With HSE06, we obtain for rhombohedral Al2SnO(BO3)2 (R32) a calculated bandgap of 5.06 eV.

Experimentally, La2S3 (phase not stated) has a band gap of 2.91 eV. With HSE06, we obtain for α-La2S3 a calculated bandgap of 1.53 eV.

With HSE06, we obtain for triclinic C30H26F8S2 (P-1) a calculated bandgap of 2.81 eV.

When Li3N (P6/mmm) is measured, the band gap is 2.2 eV (300 K). With HSE06, we obtain for alpha-Li3N a calculated bandgap of 2.00 eV.

In the lab, LaNb3O9 (perovskite) shows a band gap of 3.22 eV. Calculations on monoclinic LaNb3O9 (P21/m) with HSE06 yield a calculated bandgap of 4.03 eV.

Calculations on rhombohedral Na4Pu3AsS8 (R-3m) with HSE06 yield a calculated bandgap of 2.09 eV.

With HSE06, we obtain for orthorhombic Al2Te5 (Cmc21) a calculated bandgap of 1.57 eV.

Calculations on Pb2Te2O7 (Cm) with HSE06 yield a calculated bandgap of 3.48 eV.

Calculations on trigonal BaPtAsO6 (P312) with HSE06 yield a calculated bandgap of 0.94 eV.

With r2SCAN+rVV10, we obtain for hexagonal Y6PtTe2 (P-62m) a calculated bandgap of 0.00 eV.

Calculations on orthorhombic Ag3PaCl8 (C222) with HSE06 yield a calculated bandgap of 2.65 eV.

Calculations on tetragonal VRhGa2 (P4/mmm) with r²SCAN yield a calculated bandgap of 0.00 eV.

Calculations on orthorhombic LaAu3Zn2 (Cmcm) with r²SCAN yield a calculated bandgap of 0.00 eV.

With r2SCAN+rVV10, we obtain for RaPbI4 (C2/m) a calculated bandgap of 2.90 eV.

Calculations on tetragonal Sr2PdZn3Sn4 (P-4m2) with r²SCAN yield a calculated bandgap of 0.00 eV.

With r2SCAN+U, we obtain for trigonal MnSnTeO6 (P-31c) a calculated bandgap of 1.99 eV.

Calculations on Pu3As2N2 (C2/m) with HSE06 yield a calculated bandgap of 0.00 eV.

Calculations on cubic TiMnRhSn (F-43m) with HSE06 yield a calculated bandgap of 0.00 eV.

In the lab, InBr (Cmcm) shows a band gap of 2.13 eV (single crystal, 2 K, wavelength-modulated absorption). Calculations on orthorhombic InBr (Cmcm) with HSE06 yield a calculated bandgap of 1.21 eV.

With r²SCAN, we obtain for cubic CaNi4Cu (F-43m) a calculated bandgap of 0.00 eV.

Calculations on tetragonal Sr2RhO4 (I4/mmm) with HSE06 yield a calculated bandgap of 0.00 eV.

In experiments on KSrPS4 (Pnma), the band gap is 3.92 eV (orthorhombic, TlEuPS4 type, powder, 300 K, UV-vis diffuse reflectance). With HSE06, we obtain for orthorhombic KSrPS4 (Pnma) a calculated bandgap of 3.73 eV.

With HSE06, we obtain for triclinic Ca3LaCr2Ti2O12 (P1) a calculated bandgap of 1.47 eV.

Calculations on trigonal KLiSbCl6 (P-31c) with HSE06 yield a calculated bandgap of 0.79 eV.

With HSE06, we obtain for tetragonal Y2Ir3AuGe4 (P-4m2) a calculated bandgap of 0.00 eV.

With HSE06, we obtain for orthorhombic Li3AlF6 (Pna21) a calculated bandgap of 10.70 eV.

With HSE06, we obtain for C38H32O4Si4 (P-1) a calculated bandgap of 3.54 eV.

With HSE06, we obtain for monoclinic Mg2MnTa2O8 (C2/c) a calculated bandgap of 4.41 eV.

Calculations on orthorhombic ordered Hf0.5Zr0.5Si (Pmn21) with HSE06 yield a calculated bandgap of 0.00 eV.

With HSE06, we obtain for rhombohedral Tl2MgRh3F12 (R-3m) a calculated bandgap of 0.00 eV.

Calculations on orthorhombic MgHfSe3 (Cmc21) with HSE06 yield a calculated bandgap of 2.05 eV.

Calculations on KTlGa2I4 (P2/m) with HSE06 yield a calculated bandgap of 2.38 eV.